DFT results

compound  space group  case  measured  method  remark  result
rhombohedral InAlSbAs  R3m, #160  -  -  PET-OMAD-S (machine-learned potential)  -  volume 28.6 Å³ per atom
AuInSe2  -  sheet, two layers, turned 180°, Au over Se  -  DFT-LDA  -  density of states within about 0.2 eV of the Fermi level 0.153 states/eV per atom
monoclinic Hf2CN  C2/m, #12  -  -  PET-MAD-S 1.6 (machine-learned potential)  -  energy of formation -1.59 eV per atom
indium monoselenide  -  2D sheet, two layers, parallel, Se over Se  -  PBE+D3  -  ionization potential 5.80 eV
GaAlN2  Pmc21  -  -  r²SCAN  -  computed band gap 3.56 eV
orthorhombic Ti4Al2BiSb  Pmm2, #25  2 + 2 superlattice  -  GGA-PBE  -  density of states within about 0.4 eV of the Fermi level 0.825 states/eV per atom
orthorhombic lanthanum nickel carbide  Amm2, #38  -  -  PET-OMat-S (machine-learned potential)  -  volume 14.0 Å³ per atom
chalcopyrite silver indium telluride  -  -  band gap = 0.96 eV (chalcopyrite)  HSE06@PBE  -  computed band gap 1.01 eV
trigonal AlInB2N4  P3m1, #156  1 + 1 superlattice  -  WC  -  hole mass (harmonic mean over directions) 0.847 m_e
InGaO3  R3c  -  InGaO3 (β-Ga2O3 type, C2/m): band gap = 3.3 eV (approximate)  r2SCANh  -  computed band gap 3.25 eV
orthorhombic Hf2PtGa  Pmmm, #47  -  -  GGA-PBEsol  -  density of states within about 0.4 eV of the Fermi level 0.826 states/eV per atom
MoSTe  -  2D sheet  -  r²SCAN  -  computed smallest direct gap 1.605 eV
MnP-type palladium monogermanide  -  -  -  GGA-PBEsol  -  energy of formation -0.48 eV per atom
platinum(IV) sulfide  -  2D sheet, two layers, turned 180°, S over S  -  r²SCAN  -  electron affinity 4.77 eV
MoReS2TeSe  Pm  1 + 1 superlattice  -  rev-vdW-DF2  -  density of states within about 0.4 eV of the Fermi level 0.433 states/eV per atom
2H-barium manganite  P63/mmc, #194  -  volume = 13.54 Å³/atom (diffraction)  GGA-PBE  not the ground state  volume 14.1 Å³ per atom
YTiC4  Pmmm  -  -  GGA-PBEsol  -  volume 9.3 Å³ per atom
trigonal Ga2AlInN2As2  P3m1, #156  1 + 1 superlattice  -  PET-OMat-S (machine-learned potential)  -  bulk modulus 76 GPa
orthorhombic Zn2Cd2S2TeSe  Fmm2, #42  1 + 1 superlattice  -  GGA-PBEsol  -  density 5.245 g/cm³; mean distance to the nearest neighbour 2.453 Å; lattice constant a 8.132 Å; lattice constant b 8.294 Å; lattice constant c 11.76 Å; mean distance from Cd to its 4 nearest neighbours 2.613 Å
niobium disulphide  -  2D sheet, two layers, parallel, S over a deeper S  -  rVV10  -  density of states within about 0.2 eV of the Fermi level 0.649 states/eV per atom; binding energy of the two layers 0.469 J/m²
cubic Li2Zn3Te4  P-43m, #215  -  -  PET-OMAD-S (machine-learned potential)  -  volume 26.0 Å³ per atom
MnBi2Te4  -  2D sheet, two layers, parallel, Te over Te  -  PBE+rVV10L+U  -  electron affinity 4.03 eV
orthorhombic Ba3SrSb2  Immm, #71  -  -  MACE-MPA-0 (machine-learned potential)  -  shear modulus (Hill average) 12.83 GPa; Young's modulus (Hill average) 32.50 GPa; highest zone-centre vibration of the computed cell 107.6 cm⁻¹
monoclinic MgSiS3  Cc, #9  -  -  GGA-PBEsol  doubtful  mean electron mass 0.55 electron masses